Calculated properties

Calculations on a FeNi2(10-10) slab (space group P-62m) (17.6 Å thin film) with DFT-r2SCAN yield a mean density of states in a window of roughly ±0.2 eV centred on E_F of 0.900 states/eV per atom, a DOS spin polarization near E_F of -68.40 % and a maximum local spin moment of 3.089 μB.
With DFT-r2SCAN, we obtain for Ba3SrPd2Ag6Ga8 (space group Fmm2) an average distance between Sr and its 18 nearest neighbours of 3.537 Å.
With optB86b-vdW, we obtain for Ti4WAl2C3 (space group R3m) a mean density of states in a window of roughly ±0.4 eV centred on E_F of 0.356 states/eV per atom.
With DFT-r2SCAN, we obtain for LaRh3B (space group Pm-3m) a mean density of states in a window of roughly ±0.4 eV centred on E_F of 0.571 states/eV per atom.
Calculations on a CaTiF6(100) slab (space group C2/m) (8.2 Å thin film) with optB88-vdW yield a calculated energy gap of 4.7 eV.
With DFT-r2SCAN, we obtain for Nb substituting for Ta (NbTa) (site 3 of 3) in ZrTa5Al2C4 (space group P-3m1) (on 1 of 20 sublattice sites) a mean density of states in a window of roughly ±0.4 eV centred on E_F of 0.244 states/eV per atom.
With HISS, we obtain for neutral antisite Mn on the Ca sublattice (MnCa) in a sheet of Ca2MnI6 (calculated in a cell of 36 atoms) an IP of 7.4 eV.
With DFT-PBEsol, we obtain for a (110)-oriented slab of Zr4NbPd3 (~7 Å thick, outermost Pd replaced by Ni) a mean density of states in a window of roughly ±0.2 eV centred on E_F of 1.430 states/eV per atom.
Calculations on HfMnAu4 (space group P4/mmm) with SevenNet-0 (machine-learned potential) yield a ΔH_f of -0.3 eV/atom.
With DFT-PBEsol, we obtain for a Hg3STe2(100) slab (space group Imm2) (4.5 Å thin film) a calculated E_g (direct) of 1.319 eV.
Calculations on Cu4Ge (space group I4/m) with PET-OMAD-S (machine-learned potential) yield a Voigt–Reuss–Hill shear modulus of 37.29 GPa, a Hill Young's modulus E_H of 102.2 GPa, an elastic stiffness constant C11 of 173.2 GPa, an elastic stiffness constant C12 of 105.4 GPa, an elastic stiffness constant C13 of 116.1 GPa and an elastic stiffness constant C33 of 155.8 GPa.
Calculations on a VNbO4(110) slab (space group C2/m) (7.3 Å thin film) with N12 (remark: doubtful: it includes the strain energy of another functional's geometry) yield an E_surf of 0.7 J m⁻².
Calculations on CdC2N2S2 (space group C2/c) with PET-MAD-S 1.6 (machine-learned potential) yield a ΔH_f of 0.0 eV/atom. Measurements on CdC2N2S2 (phase not stated) find a formation enthalpy of 12.43 kcal/mol (298 K).
Calculations on CuInSn2 (space group P4/mmm) with DFT-r2SCAN yield a ΔH_f of 0.2 eV/atom.
Calculations on a BaCaNi4Ge2(11-20) slab (space group P-6m2) (10.2 Å thin film) with HSE12s (remark: doubtful) yield a mean density of states in a window of roughly ±0.2 eV centred on E_F of 0.476 states/eV per atom.
Calculations on a BiInSe3(100) slab (space group Pnma) (14.7 Å thin film) with DFT-HSE06 yield a calculated energy gap of 1.6 eV. In experiments on BiInSe3 (alloy, R-3m), the band gap is 0.85 eV (film, optical).
With DFT-r2SCAN, we obtain for CaAg4Sb (space group F-43m) a mean density of states in a window of roughly ±0.4 eV centred on E_F of 0.361 states/eV per atom.
With r2SCAN+D3(BJ)+SOC, we obtain for a neutral K-on-Cs antisite in CsKCdSn (space group Amm2) (32-atom cell, from the pure elements) an E_f of 0.0 eV.
With MS-PBEl, we obtain for the neutral He interstitial (He_{i}) in Sr3YIr8 (space group Cm) (36-atom host supercell, chemical potentials taken from the elemental phases) (remark: doubtful: it includes the strain energy of another functional's geometry) an E_f of 2.8 eV.
Calculations on a neutral N vacancy (site 7 of 8) in Hf6ZrNbN8 (space group Cm) (48-atom cell) with DFT-HSE06 (remark: doubtful: the cells may differ in a second way, such as a distortion that only some of them made, so their differences needn't come from the stated change) yield a mean density of states in a window of roughly ±0.4 eV centred on E_F of 0.258 states/eV per atom.
Calculations on CoAl5 (space group P-3m1) with MACE-MPA-0 (machine-learned potential) yield an elastic stiffness constant C44 of 32.91 GPa, a Poisson's ratio ν_H in the Hill approximation of 0.333, a v_L (polycrystal) of 6.171 km s⁻¹, a polycrystalline transverse sound velocity of 3.086 km s⁻¹ and a Debye temperature (elastic) of 418.4 K.
Calculations on Mn substituting for Ir (MnIr) in Ti2IrSi2 (space group C2/m) (on 1 of 6 sublattice sites) with r2SCAN+rVV10 yield an energy of substitution of 1.3 eV.
With HISS, we obtain for a neutral F monovacancy (v_{F}) (site 1 of 9) in beta-Li3VF6 (calculated in a cell of 60 atoms) (remark: doubtful) a calculated widest band gap in the vicinity of the Fermi level of 3.474 eV.
Calculations on Au substituting for Co (AuCo) in CoNi3Al4 (space group Pmmm) (on 1 of 4 sublattice sites) with DFT-PBEsol yield a mean density of states in a window of roughly ±0.4 eV centred on E_F of 0.485 states/eV per atom, a DOS spin polarization near E_F of -2.34 %, a total magnetization of the cell of 0.831 μB and a maximum local spin moment of 0.298 μB.